Calculated properties

Within DFT (PBEsol), ordered Sc₀.₅Al₀.₅N (space group P4/mmm) (+0.8% biaxial strain in the (100) plane) is found to have a computed band gap of 0.58 eV.
YNi4B (space group P6/mmm) (+3.6% biaxial strain in the (10-10) plane) was studied in DFT-LDA, where its volume equals 12.1 Å³ per atom.
A two-dimensional crystal of Ga₆TeSe₂S₃ (+1.6% uniaxial strain along a shortest lattice vector, other dimensions held) was studied in DFT (PBEsol) (remark: doubtful), where its electron affinity equals 4.31 eV.
L12 Pt₃Fe (space group Pm3̄m) was studied in DFT (PBE) (remark: not the ground state), where its net moment equals 1.09 μB per atom. Measurements on Pt3Fe (disordered fcc, Fm-3m) find a saturation moment per atom of 1 μB (disordered by cold working, low temperature).
GeSi₅ (space group I4̄m2) (at 1 GPa) was studied in PBEsol+SOC, where its computed smallest direct gap equals 0.442 eV.
Within DFT (PBEsol), LaH₂F (space group P4/mmm) (remark: without LO-TO splitting) is found to have a top optical phonon of 1181 cm⁻¹.
In2GaAlO6 (space group R3) (at 6 GPa) was studied in DFT (PBEsol), where its hole mass (harmonic mean over directions) equals 1.918 m_e.
Within DFT (PBE), cristobalite-type BPO₄ (-3% biaxial strain in the (001) plane) is found to have an energy relative to the unstrained cell of 6.410 meV/atom and a mean in-plane stress, positive in tension of -2.686 GPa.
ordered CoGe₀.₅Si₀.₅ (space group P2₁) (+1% uniaxial strain along [010]) was studied in DFT (PBE), where its volume equals 11.7 Å³ per atom.
ordered Hg₀.₅Zn₀.₅Se (space group R3̄m) was studied in DFT (PBE) (remark: doubtful: it includes the strain energy of another functional's geometry), where its energy of formation equals -0.21 eV per atom.
Within EAM (force field), Fe2CoPd5 (space group P4/mmm) (-1.5% biaxial strain in the (100) plane) is found to have an energy relative to the unstrained cell of 5.464 meV/atom and a mean in-plane stress, positive in tension of -4.266 GPa.
Within DFT (PBE), LiBiTi₂O₆ (space group R3) is found to have a computed band gap of 2.67 eV.
Within r2SCAN meta-GGA, a sheet of GeBi2Te4 is found to have a computed smallest direct gap of 0.762 eV.
hcp Co (space group P63/mmc) (+1.2% biaxial strain in the (0001) plane) was studied in DFT-LDA (remark: doubtful), where its mean Fermi velocity equals 3.269 10⁵ m/s.
4H-SiC (at 5 GPa) was studied in DFT (PBE), where its volume equals 10.3 Å³ per atom. In experiments on SiC (R3m) at ambient pressure, the volume is 10.33 Å³/atom (diffraction).
Hg₅SSe₂Te₂ (space group Imm2) was studied in PET-OMAD-S+D3(BJ) (machine-learned potential), where its energy of formation equals -0.10 eV per atom.
Cr₂AlNbSe₆ (space group R3) was studied in DFT (PBE) (remark: doubtful: it includes the strain energy of another functional's geometry), where its energy of formation equals -0.63 eV per atom.
A two-dimensional crystal of ZrSSe (+3% biaxial strain in its plane) was studied in HSE06 hybrid DFT, where its computed smallest direct gap equals 2.138 eV.
willemite-II Si₃N₄ (+2.4% uniaxial strain along [111]) was studied in DFT (PBE), where its computed band gap equals 3.87 eV. In the lab, unstrained Si3N4 (amorphous) shows a band gap of 5.0 eV (stoichiometric).
InGaAl₂N₄ (space group P3m1) was studied in DFT (PBE), where its mean electron mass equals 0.19 electron masses.
Within DFT (PBE), Li2GaAlGe2 (space group R3m) is found to have an energy of formation of -0.28 eV per atom.
Within r2SCAN+D3(BJ), AlB₇P₈ (space group Pmm2) (at 4 GPa) is found to have a lattice constant a of 3.245 Å, a lattice constant b of 13.20 Å, a lattice constant c of 5.715 Å, a density of 2.377 g/cm³, a mean distance to the nearest neighbour of 1.866 Å and a shortest distance from B to its first shell of neighbours of 1.718 Å.
Ga8Se5S3 (space group P3m1) was studied in SevenNet-0+D3(BJ) (machine-learned potential), where its elastic constant C44 equals 6.29 GPa and its Poisson's ratio (Hill average) equals 0.286.
Within DFT (PBEsol), TaRuRhCo (space group Pmmm) (-3% uniaxial strain along [010]) is found to have a volume of 13.3 Å³ per atom.